double perovskite Ba2MnMoO6
functional: r2SCAN+U
density: 6.28 g/cm³

CsZnCrSe3 (space group Cmcm, no. 63)
functional: r2SCAN+rVV10
energy of formation: -1.02 eV/atom

monoclinic Rb2MoO4
functional: r2SCAN
net moment: 0.00 μB/atom

RuBe2 (space group P-62m, no. 189)
functional: PBE
density: 6.19 g/cm³
cohesive energy: 4.72 eV/atom
states at Fermi level: 0.53 per eV per atom

CdRu2O4 (space group I41/amd, no. 141)
functional: r2SCAN
largest atomic moment: 0.69 μB
magnetisation: 0.28 T
size of the spin polarisation at Fermi level: 100 %
lead of parallel spins over the best other order: 19 meV per magnetic atom

KSbSeS (space group Cc, no. 9)
functional: r2SCAN+rVV10
energy of formation: -0.82 eV/atom

V3O5(OH) (space group Cm, no. 8)
functional: r2SCAN
volume: 9.6 Å³/atom

Gd2OsB6 (space group Pmma, no. 51)
functional: PBE
largest atomic moment: 6.90 μB
magnetisation: 1.65 T
size of the spin polarisation at Fermi level: 42 %
lead of parallel spins over the best other order: 1 meV per magnetic atom

Ba2CdTeO6 (space group Fm-3m)
functional: r2SCAN
density: 6.91 g/cm³
energy above competing phases: -67 meV/atom
cohesive energy: 4.62 eV/atom

RbZn3ScS5 (space group R3m, no. 160), pair: Sc Zn
functional: a learned potential
cost of the cheapest exchange of two atoms by a learned potential: 2.07 eV
height of the lowest other order in a small cell by a learned potential: 370 meV per atom

LiYbF4 (space group I41/a)
functional: r2SCAN
volume: 11.6 Å³/atom
experimental value: volume = 11.63 Å³/atom (diffraction)

SrSiOTeSe (space group P212121, no. 19)
functional: HSE06+D3
theoretical least direct gap: 2.98 eV
density: 4.83 g/cm³

Sr2HgNi2O5 (space group P-3m1)
functional: r2SCAN+U
net moment: 0.00 μB/atom

HgBr2 (space group Pnma, no. 62)
functional: r2SCAN+D4
volume: 32.4 Å³/atom
experimental value: HgBr2 (Cmc21): volume = 32.73 Å³/atom (diffraction)

BaCaTi2O5 (space group P4/mmm, no. 123)
functional: r2SCAN+U
theoretical band gap: 0.00 eV

La5Lu3Hf8O28 (space group R32, no. 155)
functional: r2SCANh
theoretical band gap: 5.32 eV